First-principles data

When Sr2FeReO6 (I4/m) is calculated with r2SCAN+rVV10 (remark: doubtful), the net magnetic moment μ is 0.3 μB per atom. As measured, Sr2FeReO6 (I4/m) has a saturation moment per atom of 0.323 μB (polycrystal, 4 K, extraction magnetometry at 30 T).
We ran GGA-PBEsol on the ytterbium manganese antimonide YbMnSb2 (No. 129) and found that its highest spin moment of any atom is 3.257 Bohr magnetons. In the lab, YbMnSb2 (orthorhombic Pnma) shows an ordered moment of 3.17 μB (single crystal, for Mn, single-crystal neutron diffraction).
We ran HSE06+D3(BJ) on an atomically thin sheet of hafnium selenide Hf3Se2 (No. 139) (2-layer) (remark: doubtful) and found that its work function is 3.9 eV.
When a (100) slab of magnesium zinc oxide Mg2ZnO3 (No. 36) (thickness t = 14.7 Å) is calculated with HSE06, the VBM depth below vacuum is 6.5 eV.
We ran GGA-PBEsol on ordered Ta0.5Nb0.5W2Mo5 (No. 123) and found that its K0 is 284 GPa.
When In incorporated on the Ge sublattice in lanthanum gold germanide LaAuGe (No. 187) (1-in-12 replacement) is calculated with HSE06, the average DOS within approximately ±0.4 eV of the Fermi level is 0.447 states/eV per atom.
When an atomically thin sheet of LaFI2 (No. 194) (2-layer) is calculated with SevenNet-0+D3(BJ) (machine-learned potential), the cleavage energy is 0.2 J/m².
When Ag incorporated on the vanadium sublattice in tetragonal scheelite BiVO4 (1-in-4 replacement) is calculated with TPSSh, the calculated maximum gap around the Fermi energy is 1.206 eV and the calculated E_LUMO − E_HOMO is 0.000 eV.
When Na substituting for V in alpha-V2O5 (Pmmn) (1 in 8) is calculated with r²SCAN, the total spin magnetic moment of the cell is 2 Bohr magnetons and the highest spin moment of any atom is 0.853 Bohr magnetons.
When ordered ZnS0.4Se0.2Te0.4 (No. 160) is calculated with r²SCAN, the harmonic mean of the directional hole effective masses is 0.312 m0.
When the niobium nickel silicide NbNiSi (No. 129) is calculated with GGA-PBEsol, the average DOS within approximately ±0.2 eV of the Fermi level is 0.798 states/eV per atom, the modulus of rigidity (Hill average) is 112.0 GPa, the Hill-averaged Young's modulus is 287.0 GPa, the c11 is 320.6 GPa, the c12 is 168.8 GPa and the c13 is 153.6 GPa.
When a neutral Be vacancy defect (11-fold site) in beryllium boride Be4B (No. 129) (calculated in a cell of 40 atoms) is calculated with MS-B86bl, the average DOS within approximately ±0.4 eV of the Fermi level is 0.108 states/eV per atom.
When a (10-10) slab of hafnium titanium germanide HfTiGe (No. 189) (thickness t = 18.2 Å) is calculated with r2SCAN+SOC, the work function is 3.9 eV.
When a neutral Al vacancy defect (site 1 of 5) in intermetallic Mo2NiAl9 (No. 1) (relative to the pure elements, supercell of 36 atoms) is calculated with PET-OMAD-S (machine-learned potential), the energy of formation is 1.4 eV.
We ran r²SCAN on a slab model of the (0001) surface of intermetallic Pd3Cu (thickness ~9 Å, Au replacing the outermost Cu atoms) and found that its average DOS within approximately ±0.2 eV of the Fermi level is 1.178 states/eV per atom.
We ran GGA-PBEsol on intermetallic Fe3PtPdNi3 (No. 99) and found that its average DOS within approximately ±0.4 eV of the Fermi level is 1.003 states/eV per atom, its spin polarization near EF is -42.86 % and its highest spin moment of any atom is 2.932 Bohr magnetons.
We ran r²SCAN on Fe incorporated on the Pt sublattice in intermetallic Y2PtAg (No. 123) (1-in-8 replacement) and found that its length of lattice vector a is 3.540 Å, its c lattice constant is 7.160 Å, its average distance from the dopant site to its 8 nearest neighbors is 3.022 Å and its ΔV_atom/V_atom is -0.058 %.
When a neutral interstitial O atom in Sc2PBi (No. 166) (relative to the pure elements, supercell of 28 atoms) is calculated with r2SCAN+D3(BJ)-ATM, the energy of formation is -1.8 eV.
We ran r²SCAN on intermetallic SrPtZn (No. 129) and found that its length of lattice vector a is 4.375 Å, its c lattice constant is 7.161 Å, its density is 8.434 g/cm³, its mean nearest-neighbour distance is 2.817 Å and its minimum interatomic distance is 2.599 Å.
When a (100) slab of mercury selenide HgSe (No. 59) (thickness t = 6.5 Å) is calculated with HISS+SOC, the VBM depth below vacuum is 6.2 eV. Experimentally, HgSe (F-43m) has an ionisation energy of 5.8 eV (photoelectric threshold).
When Sb incorporated on the Se sublattice (site 1 of 3) in ordered Cd0.5Hg0.5Se0.5Te0.5 (No. 156) (1-in-9 replacement) is calculated with r2SCAN+rVV10, the energy of substitution is 1.4 eV.
We ran PET-OMAD-S (machine-learned potential) on SrPb3 (Pm-3m) and found that its K0 is 37 GPa.
We ran HSEsol on half-Heusler ThRhSb and found that its calculated band-gap energy is 1.2 eV.
We ran BEEF-vdW on Co substituting for Ni in PtNiCu2 (I4/mmm) (1 in 8) and found that its average DOS within approximately ±0.4 eV of the Fermi level is 1.242 states/eV per atom and its highest spin moment of any atom is 1.850 Bohr magnetons.